Simulation summary

According to DFT-r2SCAN, the (001) surface of Pd8AuIn2 (C2/m) (6.0 Å film) has a density of states within about 0.2 eV of the Fermi level of 0.709 states/eV per atom. According to HSE06+D3, an isolated sheet of ordered HfS0.5Se1.5 (No. 10) (2 layers) has a computed smallest direct gap of 1.357 eV and a hole mass (harmonic mean over directions) of 0.202 m_e. In experiments on bulk HfS0.5Se1.5 (alloy, P-3m1), the band gap is 1.35 eV (300 K, optical absorption edge).